Calculated properties

Task: estimate the OFR2 result for PrFe4P12 in Im-3.
Answer: bulk modulus K 163 GPa

Task: estimate the r2SCAN+rVV10 result for rhombohedral Sb in R-3m.
Answer: bulk modulus K 40 GPa
Measurements on it find a bulk modulus of 38 GPa (adiabatic, ultrasonics).

Task: estimate the vdW-DF-cx result for rock-salt RbI in Fm-3m.
Answer: bulk modulus K 10 GPa
In experiments on it, the bulk modulus is 10.532 GPa (isothermal).

Task: estimate the AM05 result for γ-CuBr in F-43m.
Answer: bulk modulus K 50 GPa
In experiments on it, the bulk modulus is 36.6 GPa (powder, high-pressure neutron diffraction).

Q: What does DFT (r2SCAN) give for lithium iodide (LiI) in Fm-3m?
A: The bulk modulus K is 21 GPa.
Measurements on it find a bulk modulus of 17.1 GPa (NaCl structure, 298 K, adiabatic).

Q: What does r2SCAN+D3 give for LiCrGe2O6 pyroxene?
A: The bulk modulus K is 114 GPa.

Task: estimate the optB88-vdW result for α-aluminum oxyhydroxide.
Answer: bulk modulus K 152 GPa
Experimentally, AlO(OH) (Pnma) has a bulk modulus of 145.3 GPa (ultrasonics by Haussühl).

Task: estimate the MS2, Reuss's bound, as under hydrostatic pressure result for xenotime thulium phosphate.
Answer: bulk modulus K 154 GPa
Experimentally, it has a bulk modulus of 144 GPa (zircon, 300 K, high-pressure XRD).

Q: What does r2SCAN, Reuss's bound at 300 K give for pyrite iron disulfide?
A: The bulk modulus K is 149 GPa.
In the lab, it shows a bulk modulus of 147.4 GPa (pyrite, isotropic polycrystalline average).

Q: What does optB86b-vdW, Reuss's bound, as under hydrostatic pressure give for tetragonal CsPb2Br5 in I4/mcm?
A: The bulk modulus K is 17 GPa.
Measurements on CsPb2Br5 (I4/mcm) find a bulk modulus of 11.5 GPa (tetragonal layered, high-pressure diffraction).

Q: What does r2SCAN0, Reuss's bound, as under hydrostatic pressure give for calcite (calcium carbonate)?
A: The bulk modulus K is 82 GPa.
As measured, it has a bulk modulus of 73.2 GPa (calcite).

Q: What does revTPSS give for lanthanum zirconate pyrochlore?
A: The bulk modulus K is 164 GPa.
Experimentally, it has a bulk modulus of 168 GPa (powder, synchrotron XRD in a diamond anvil cell).